First-principles data

We ran DFT-HSE06 on W$_2$NiAl$_3$ (space group No. 166) and found that its density of states within about 0.2 eV of the Fermi energy is 0.296 states/eV per atom, its Hill shear modulus is 144.9 GPa, its Hill-averaged Young's modulus is 353.9 GPa, its c$_{11}$ is 385.7 GPa, its c$_{12}$ is 108.2 GPa and its c$_{13}$ is 107.6 GPa.
We ran optPBE-vdW on CoPd$_2$In$_2$ (space group No. 156) and found that its density of states within about 0.2 eV of the Fermi energy is 0.930 states/eV per atom, its spin polarization ratio near the Fermi energy is -48.19 % and its maximum site-projected spin moment is 1.255 Bohr magnetons.
When Sc2Zr2Cu (space group I4/mmm) is calculated with TM, the density of states within about 0.2 eV of the Fermi energy is 1.370 states/eV per atom.
We ran HSEsol on Ti$_2$Nb$_2$CN$_3$ (space group No. 99) and found that its density of states within about 0.2 eV of the Fermi energy is 0.310 states/eV per atom.
We ran DFT (LDA) on Rh4Ni (space group I4/m) and found that its density of states within about 0.2 eV of the Fermi energy is 1.440 states/eV per atom.
When TiIr$_2$In (space group No. 123) is calculated with rMS-RPBEl, the density of states within about 0.2 eV of the Fermi energy is 0.440 states/eV per atom and the Fermi-surface average of v$_F$ is 4.443 10⁵ m/s.
When tungsten diboride (WB$_2$) (space group No. 166) is calculated with BEEF-vdW, the density of states within about 0.2 eV of the Fermi energy is 0.309 states/eV per atom.
When ordered TiPtCuIn$_{0.5}$Al$_{0.5}$ (space group No. 115) is calculated with rMS-RPBEl, the density of states within about 0.2 eV of the Fermi energy is 0.424 states/eV per atom.
We ran DFT (LDA) on SrAg2Y (space group Fm-3m) and found that its density of states within about 0.2 eV of the Fermi energy is 0.735 states/eV per atom, its Fermi-surface average of v$_F$ is 5.251 10⁵ m/s, its Hill shear modulus is 23.09 GPa, its Hill-averaged Young's modulus is 61.36 GPa, its c$_{11}$ is 85.05 GPa and its c$_{12}$ is 47.05 GPa.
When FeC2N2S2 (space group C2/m) (+0.75% uniaxial strain along [100]) is calculated with DFT (LDA) (remark: not the ground state), the density of states within about 0.2 eV of the Fermi energy is 0.637 states/eV per atom, the spin polarization ratio near the Fermi energy is -78.91 % and the maximum site-projected spin moment is 3.347 Bohr magnetons. In experiments on unstrained FeC2N2S2 (C2/m), the ordered moment is 4.95 μB (for Fe, 10 K, neutron powder diffraction).
When OsOI$_2$ (space group No. 71) is calculated with DFT (LDA), the density of states within about 0.2 eV of the Fermi energy is 0.381 states/eV per atom and the Fermi-surface average of v$_F$ is 5.914 10⁵ m/s.
When Nb$_2$AlN (space group No. 194) is calculated with DFT-HSE06, the density of states within about 0.2 eV of the Fermi energy is 0.215 states/eV per atom.
When InScCu$_2$O$_2$Te$_2$ (space group No. 99) (under an applied pressure of 10 GPa) is calculated with LAK, the density of states within about 0.2 eV of the Fermi energy is 0.199 states/eV per atom.
We ran M06-SX on ScZr$_2$Mg (space group No. 119) and found that its density of states within about 0.2 eV of the Fermi energy is 0.964 states/eV per atom and its Fermi-surface average of v$_F$ is 3.439 10⁵ m/s.
When rock-salt bismuth monoselenide is calculated with LDA+SOC, the density of states within about 0.2 eV of the Fermi energy is 0.536 states/eV per atom and the Fermi-surface average of v$_F$ is 9.473 10⁵ m/s.
When CaAgCuSi2 (space group I-4m2) (at 6 GPa) is calculated with r2SCAN-L, the density of states within about 0.2 eV of the Fermi energy is 0.271 states/eV per atom.
We ran AM05 on D03 triiron aluminide and found that its density of states within about 0.2 eV of the Fermi energy is 0.882 states/eV per atom, its Fermi-surface average of v$_F$ is 2.425 10⁵ m/s, its spin polarization ratio near the Fermi energy is -39.31 % and its maximum site-projected spin moment is 2.321 Bohr magnetons. Measurements on Fe3Al (Fm-3m) find an ordered moment of 2.2 μB (for Fe, Fe site with eight Fe neighbours).
When V$_2$MoCu (space group No. 225) is calculated with DFT-PBEsol, the density of states within about 0.2 eV of the Fermi energy is 1.271 states/eV per atom, the Hill shear modulus is 44.08 GPa, the Hill-averaged Young's modulus is 123.6 GPa, the c$_{11}$ is 240.9 GPa, the c$_{12}$ is 195.4 GPa and the c$_{44}$ is 68.43 GPa.
We ran HSE12s on WTiSi$_2$ (space group No. 11) and found that its density of states within about 0.2 eV of the Fermi energy is 0.248 states/eV per atom.
We ran optB86b-vdW on ordered AuAlSe$_{0.5}$Te$_{1.5}$ (space group No. 156) and found that its density of states within about 0.2 eV of the Fermi energy is 0.764 states/eV per atom.
We ran DFT (LDA) on ZrCo2P2 (space group P-3m1) and found that its density of states within about 0.2 eV of the Fermi energy is 0.815 states/eV per atom.
We ran DFT (LDA) on titanium aluminide (TiAl) (space group No. 51) and found that its density of states within about 0.2 eV of the Fermi energy is 1.038 states/eV per atom and its Fermi-surface average of v$_F$ is 2.182 10⁵ m/s.
When AlB2-type calcium disilicide (space group No. 191) (under an applied pressure of 5 GPa) is calculated with DFT-r2SCAN, the density of states within about 0.2 eV of the Fermi energy is 0.457 states/eV per atom and the Fermi-surface average of v$_F$ is 6.785 10⁵ m/s.
We ran r2SCAN-L on Zr3Ag (space group Pm-3n) and found that its density of states within about 0.2 eV of the Fermi energy is 1.316 states/eV per atom.